{"compound": "In2GaAlAs4", "space_group": "P-42m", "system": "neutral antisite Al on the In sublattice, 32 atoms per supercell", "method": "DFT-PBE", "average outward breathing displacement of the defect's nearest neighbours [Å]": -0.144, "largest displacement magnitude among host-lattice atoms [Å]": 0.144}
{"compound": "GeSe2", "space_group": "I-42d", "system": "neutral Ge vacancy, 24-atom cell, Ge-rich", "method": "DFT (LDA)", "ΔEf [eV]": 2.34}
{"compound": "Ru2SnSeS2", "space_group": "Pc", "system": "(010) surface, 12.0 Å film", "method": "PET-MAD-S 1.6 (machine-learned potential)", "surface energy σ [J/m²]": 1.03}
{"compound": "InScO3", "space_group": "P3m1", "system": "(11-20) surface, 8.4 Å film", "method": "DFT-PBEsol", "surface energy σ [J/m²]": 1.33}
{"compound": "Hf3TaSSe7", "space_group": "Cm", "system": "nanosheet, 1 layer thick", "method": "PBE+D3(BJ)", "formation energy [eV per atom]": -1.11}
{"compound": "Ge", "system": "neutral Ge self-interstitial, 32 atoms per supercell", "method": "AM05", "remark": "doubtful", "total spin magnetic moment of the cell [μB]": 0.005}
{"compound": "ordered Hf0.6Zr0.4N", "space_group": "R-3m", "system": "neutral antisite Hf on the Zr sublattice, supercell size: 30 atoms, reference: pure elements", "method": "PET-OMat-S (machine-learned potential)", "ΔEf [eV]": 0.01}
{"compound": "spinel TiS2", "method": "PET-MAD-S 1.6 (machine-learned potential)", "formation energy [eV per atom]": -1.52, "expt.": "TiS2 (P-3m1): formation enthalpy = -407 kJ/mol (powder, thermochemical tables of Kubaschewski et al.)"}